Calculations on double perovskite MgLa2PtO6 with DFT-LDA (remark: doubtful: it includes the strain energy of another functional's geometry) yield a heat of formation of -2.91 eV atom⁻¹.
Calculations on monoclinic K3AgAu2As2 [C2/m] with PET-OMat-S (machine-learned potential) yield a heat of formation of -0.46 eV atom⁻¹.
Calculations on orthorhombic Al4CO4 [Cmc2_1] with GGA-PBEsol yield a heat of formation of -2.33 eV atom⁻¹. As measured, it has a formation enthalpy of -2303 kJ/mol (powder, 298.15 K, vapour pressure measurements).
With GGA-PBEsol, we obtain for tetragonal Sc3NiZn2 [P4/mmm] a heat of formation of -0.42 eV atom⁻¹.
Calculations on tetragonal CuAuLi8 [I4_1/a] with MACE-MPA-0 (machine-learned potential) yield a heat of formation of -0.16 eV atom⁻¹.
Calculations on tetragonal CaNiRuGe2 [I-4m2] with GGA-PBEsol yield a heat of formation of -0.56 eV atom⁻¹.
With r²SCAN+SOC, we obtain for rhombohedral AuIn4Sb [R-3m] (remark: doubtful: it includes the strain energy of another functional's geometry) a heat of formation of -0.14 eV atom⁻¹.
With HSE, we obtain for orthorhombic Sb4SiSe4S4 [Imm2] a heat of formation of -0.29 eV atom⁻¹.